Calculated properties

Formula, Symmetry, Theory, Result, expt.
Zn3Cu2Ca, No. 191, r²SCAN, ε2 at 3 eV excluding the intraband (Drude) term 6.4; ε2 at 5 eV excluding the intraband (Drude) term 5.7, -
Ta2VRh, P4/mmm, r²SCAN, hyperbolic spectral bandwidth Δ(ħω) 0.00 eV; average imaginary part of the interband relative permittivity (800–2500 nm) 52, -
Cr3In2F8, No. 2, r2SCAN+U+rVV10, main component Vzz of the EFG tensor at In -10.0 ×10²¹ V/m²; asymmetry parameter η of the In EFG tensor 0.17; In quadrupolar coupling constant CQ (absolute value) 187 MHz; position of the highest-frequency peak in the indium NQR spectrum 31.1 MHz, -
NbTiLaO6, No. 5, r²SCAN, formation energy per atom -3.38 eV/atom, -
VRa3O5, No. 140, r2SCAN+U, distance to the convex hull 0.0 meV/atom; theoretical density 7.89 g/cm³; SOC-corrected formation energy -2.814 eV/atom, -
RhIn3K3O8, No. 166, r²SCAN, μ_0M_s 0.052 T, -
CrNa4SbO6, No. 5, HSE, calculated energy band gap 4.20 eV, -
K2Mn3V2O8(OH)2, C2/m, r2SCAN+U, "hydrostatic pressure coefficient of the energy gap -56.0 meV/GPa; calculated hydrostatic deformation potential of the gap (dE_g/dlnV) 3.63 eV; calculated direct band gap deformation potential ∂Eg,dir/∂ln V 3.53 eV; d ln M/d ln V 0.09; bulk modulus under hydrostatic loading 64.9 GPa", -
InMg3Ca6, No. 11, r²SCAN, mean atomic volume 32.5 Å³ per atom, -
Ni3Ga2S2, R-3m, r²SCAN, DOS-weighted average of E − EF over occupied S 3p states -4.82 eV, -
Mo2Cu3O9, No. 2, r²SCAN, hole effective mass mh* at 32° from the (001) normal 6.3 mₑ; hole effective mass mh* at 28° from [100] 37 mₑ, -
TlNa2KCl6, No. 146, r2SCAN+rVV10 shifted to the HSE06 gap, "direct absorption edge (α = 1 μm⁻¹) 3.79 eV; calculated blueshift of the absorption onset from the bandgap 0.03 eV; direct absorption edge (α = 10 μm⁻¹) 3.96 eV; α_direct at λ = 589 nm 0.00 per μm; ideal solar cell efficiency η (thickness L = 0.5 μm, direct absorption) 0.3 %", -
CeRuSn, C2/m, r²SCAN, average imaginary part of the interband relative permittivity (800–2500 nm) 28, -
Sn6Ni6Mg, No. 191, r²SCAN, electronic DOS at the Fermi energy 0.50 per eV per atom, -
InAu4Sc, No. 12, r²SCAN, ε2 at 3 eV excluding the intraband (Drude) term 13; ε2 at 5 eV excluding the intraband (Drude) term 7.0, -
Mg4NiSn, Immm, r²SCAN, elastic stiffness C11 97.9 GPa; elastic stiffness C12 32.1 GPa; elastic stiffness C13 18.2 GPa; elastic stiffness C22 70.0 GPa; elastic stiffness C23 36.7 GPa; elastic stiffness C33 109 GPa, -
ZrAsS, No. 71, r²SCAN, Re(ε) at 633 nm 14; imaginary part of the dielectric function at 633 nm 22, -
Y2MgIr4Ga3, P-4m2, r²SCAN, free-carrier plasma frequency 3.86 eV; √⟨v_F²⟩ 4.83 ×10⁵ m/s; bulk resistivity × electron mean free path 16.7 ×10⁻¹⁶ Ω m²; smallest intraband plasma frequency 3.44 eV; largest principal plasma frequency 4.06 eV; product of bulk resistivity and mean free path (ρ0λ) along the optimal axis 15.1 ×10⁻¹⁶ Ω m², -
Nb3Ca2KO10, No. 11, HSE, calculated energy band gap 3.45 eV, optical gap 3.5 eV (at an unstated temperature)
ZnY3N, No. 63, r²SCAN, mean atomic volume 21.4 Å³ per atom, -
NpKF6, No. 166, r2SCAN+U, magnetic moment per atom 0.25 μB per atom, -
SnCd2Cs3Cl9, No. 164, r2SCAN+rVV10, main component Vzz of the EFG tensor at Cd 0.28 ×10²¹ V/m²; asymmetry parameter η of the Cd EFG tensor 0.00; main component Vzz of the EFG tensor at Sn 0.125 ×10²¹ V/m²; asymmetry parameter η of the Sn EFG tensor 0.00, -
Ir4MnLa2Si3, No. 115, r²SCAN, magnetic moment per atom 0.00 μB per atom, -
NaBiSnS3, P21/m, r2SCAN+rVV10, average Bader volume of Na 9.5 Å3; average Bader volume of Bi 21.2 Å3; average Bader volume of Sn 25.6 Å3; average Bader volume of S 31.4 Å3, -